DFT results

When the (10-10) face of RhB [P6_3/mmc] (11.6 Å thick) is calculated with DFT (PBEsol), the surface energy is 2.71 J/m².

We ran SevenNet-l3i5+D3(BJ) (machine-learned potential) on a freestanding sheet of MoTe4Br [P-1] (layer count 1) and found that its cleavage energy is 0.39 J/m².

We ran HSE06@PBE on a freestanding sheet of WMo2S6 [Cm] (2 ML) and found that its theoretical smallest direct gap is 2.201 eV.

When a freestanding sheet of Sb2Se2Te (-1.6% in-plane biaxial strain) is calculated with HSE06 hybrid DFT, the theoretical widest gap near the Fermi level is 1.065 eV and the theoretical gap between filled and empty levels is 1.065 eV.

When the (11-20) face of GaAlNAs [P3m1] (7.0 Å thick) is calculated with DFT-LDA (remark: doubtful: it includes the strain energy of another functional's geometry), the surface energy is 0.22 J/m².

We ran r2SCAN+D3(BJ) on a substitutional Sn impurity at the Si site (SnSi) (site 1 of 2) in tr6-CaSi2 (1 out of 16) (remark: doubtful: it includes the strain energy of another functional's geometry) and found that its substitution energy is 0.60 eV.

We ran DFT (PBEsol) on the (110) surface of AuPt [P4/mmm] (11.9 Å film) and found that its surface energy is 1.69 J/m².

When the (11-20) face of 2H delafossite CuGaO2 (4.5 Å thick) is calculated with HSEsol, the theoretical smallest direct gap is 2.020 eV. Experiment gives bulk CuGaO2 (Pna21) a band gap of 1.47 eV (powder, diffuse reflectance absorption edge).